With DFT-PBEsol, we obtain for BaSr7Sn16 (Pm) an atomic volume of 31 Å³/atom.

With SevenNet-0 (machine-learned potential), we obtain for Ba8SiGe3O16 (#6) an atomic volume of 17 Å³/atom.

With TPSS, we obtain for manganese hexafluorotitanate (MnTiF6) (#225) an atomic volume of 16 Å³/atom.

Calculations on Al2Ag2SSe3 (#5) with SOGGA11 yield an atomic volume of 24 Å³/atom.

Experimentally, unstrained CdSe (P63mc) has a volume of 28.05 Å³/atom (diffraction). With Stillinger-Weber (force field), we obtain for wurtzite CdSe (P63mc) (-1% biaxial strain in the (10-10) plane) an atomic volume of 27 Å³/atom.

In the lab, Mg2Si (Fm-3m) shows a volume of 21.34 Å³/atom (diffraction). Calculations on magnesium silicide (Mg2Si) (#129) with DFT-PBEsol yield an atomic volume of 20 Å³/atom.

Calculations on N (Cmcm) (+3% uniaxial strain along [010]) with r2SCAN+D3(BJ) (remark: doubtful: two programs disagree under rev-vdW-DF2) yield an atomic volume of 20 Å³/atom.

Calculations on Sc2RuZn2 (I4/mmm) with BLYP yield an atomic volume of 18 Å³/atom.